First-principles data

Q: What does DFT (r2SCAN) give for Al6PSb4As (space group Pm, no. 6)?
A: The mean nearest-neighbour (NN) distance of arsenic for a coordination number of 4 is 2.512 angstrom and the mean nearest-neighbour (NN) distance of antimony for a coordination number of 4 is 2.647 angstrom.

Q: What does HSE06@PBE give for rhombohedral indium oxide (0001) (4.8 Å film)?
A: The CBM depth below vacuum is 4.06 eV.
Experimentally, In2O3 (Ia-3) has an electron affinity of 4.5 eV.

Task: estimate the DFT (PBEsol) result for a (11-20) film of CdZnTe2 (about 9 Å thick ({110} on the underlying cubic axes), with S for the outermost Te).
Answer: mean NN distance 2.508 angstrom, distance between the outermost atomic planes 6.708 angstrom and nearest-neighbour separation between a substitutional atom and the host film 2.279 angstrom

Task: estimate the optB88-vdW result for 1T-niobium disulfide (remark: doubtful: it includes the strain energy of another functional's geometry).
Answer: E_form -1.22 eV atom⁻¹
In the lab, NbS2 (phase not stated) shows a formation enthalpy of -356 kJ/mol, or -1.23 eV/atom (298.15 K).

Task: estimate the RPBE result for GeSiCSn (space group P3m1, no. 156).
Answer: electronic DOS in a window of about ±0.4 eV centered on the Fermi energy 0.069 states/eV per atom

Q: What does DFT (r2SCAN) give for the (001) surface of rock-salt TiC (space group Fm-3m) (6.4 Å film)?
A: The workfunction is 4.40 eV.
Measurements on the (001) surface of TiC (Fm-3m) find a work function of 3.8 eV ((001) face, experiment quoted from Oshima et al.).

Task: estimate the PET-OMAD-S (machine-learned potential) result for Hf4NbC3N2 (space group Imm2).
Answer: volume per atom 11.7 Å³ per atom

Q: What does hybrid DFT (HSE06) give for the (010) surface of Ge2Sb2Te5 (space group Cm) (12.2 Å film)?
A: The calculated VBM–CBM gap is 0.77 eV.
Measurements on bulk Ge2Sb2Te5 (alloy, P-3m1) find an optical gap of 0.57 eV (optical measurement).